First-principles data

| Crystal | Symmetry | Case | Theory | Remark | Mean atomic volume [Å3/atom] | experiment |
|---|---|---|---|---|---|---|
| Mg2Pd5Ag3Au2 | Cm | at 2.5 GPa | PET-OMat-S (machine-learned potential) | - | 16.2 | - |
| LiAgSO₄ | I4̄, tetragonal | - | PBEsol+D3(BJ) | - | 13.4 | - |
| B5N4As | Imm2 | - | GFN1-xTB (tight binding) | - | 7.3 | - |
| SnSe₂ (tin diselenide) | Pa3̄, cubic | - | r2SCAN+D3(BJ) | - | 24.7 | SnSe2 (P-3m1): volume 25.73 Å³/atom (diffraction) |
| BeCu₃S₄ | P4̄3m, cubic | - | DFT-PBEsol | - | 16.1 | - |
| TiTa₇ | P4/mmm, tetragonal | - | DFT-r2SCAN | - | 18.0 | - |
| B2 NiMn | Pm-3m | +0.5% biaxial strain in the (001) plane | DFT-PBEsol | - | 11.8 | unstrained NiMn (Pm-3m): volume 13.23 Å³/atom (diffraction) |
| ScCo₂Sn | Pm3̄m, cubic | - | DFT (LDA) | doubtful | 14.0 | ScCo2Sn (Fm-3m): volume 14.81 Å³/atom (diffraction) |
| CuGePSe | R3m, rhombohedral | under biaxial strain of +1.5% in the (101̄0) plane | DFT-r2SCAN | - | 20.6 | - |
| In4GeSb2Se | I-42m | - | vdW-DF2 | - | 37.1 | - |
| TiNiSi-type MnCoSi | - | - | MACE-MPA-0 (machine-learned potential) | - | 12.0 | volume 12.34 Å³/atom (diffraction) |
| Na6Si2O7 | P2/c | -1% biaxial strain in the (001) plane | DFT-r2SCAN | - | 12.9 | - |
| Mo | Im-3m | -1.2% uniaxial strain along [001] | r2SCAN+rVV10 | - | 15.5 | unstrained Mo (Im-3m): volume 15.57 Å³/atom (diffraction) |
| α-lead dioxide | Pbcn, orthorhombic | - | BEEF-vdW | - | 14.6 | volume 13.49 Å³/atom (diffraction) |
| tetragonal SiS2 | I-42d | at 3 GPa | rSCAN | - | 20.4 | SiS2 (I-42d) at ambient pressure: volume 21.34 Å³/atom (diffraction) |
| TiNbSe₂Te₂ | C2/m, monoclinic | - | r2SCAN+D3(BJ) | - | 24.8 | - |